Calculations on a neutral Si vacancy (next to 5 Si, 2 Ti and 3 V) in TiVSi4 [P2/c] (24-atom cell, from the pure elements) with PBEsol (remark: doubtful: it includes the strain energy of another functional's geometry) yield an E_f of 2.3 eV.
With LAK, we obtain for a sheet of Hf2SnS3Se3 [Cm] (2 layers) an ionization potential of 6.3 eV.
With PBEsol, we obtain for the neutral point defect V_C in Nb2SC MAX phase (cell size N_atoms = 32) a mean radial displacement of the defect's first coordination shell (positive outward) of -0.029 Å and a maximum displacement of a host atom from its unrelaxed position of 0.057 Å.
With PBE, we obtain for the neutral point defect Co_Be in BeCo2Si [Fm-3m, No. 225] (32-atom supercell, elemental reference states) (remark: doubtful: it includes the strain energy of another functional's geometry) an E_f of 2.0 eV.
Calculations on PbSnSSe [R3m, No. 160] with PBEsol (remark: without LO-TO splitting) yield a highest optical phonon frequency at Γ of 185 cm-1.
With PBEsol, we obtain for the (10-10) surface of ScInN2 [R-3m] (3.8 Å film) a ⟨dNN⟩ of 2.126 Å, a z_max − z_min of the slab's atomic positions of 2.382 Å and a min. internuclear distance of 2.056 Å.
With MACE-MPA-0 (machine-learned potential), we obtain for FeB-type YNi a V/N of 20 Å3/atom. When it is measured, the volume is 20.34 Å³/atom (diffraction).
With PBE+D3(BJ), we obtain for a freestanding sheet of Sn3S2Se4 [Cm, No. 8] (1 monolayer) a ΔEf of -0.3 eV atom⁻¹.
With r2SCAN, we obtain for Hf3Ge2 (100) [P4/mbm, No. 127] (7.1 Å thick) a work function of 3.9 eV.
With r2SCAN, we obtain for the point defect In_Sn in ordered Sn0.25Ge0.75 [R3m, No. 160] (25% In substitution) an average DOS within approximately ±0.4 eV of the Fermi level of 0.162 states/eV per atom.
Calculations on the point defect Hg_Ga in Cu6GaSn [P-6m2, No. 187] (1 of 6 replaced) with r2SCAN+rVV10 (remark: doubtful: it includes the strain energy of another functional's geometry) yield a substitutional energy of 0.6 eV.
Calculations on GeSi2 (11-20) [P3m1, No. 156] (H-terminated 7.8 Å slab) with PBE yield an ionization potential of 4.7 eV.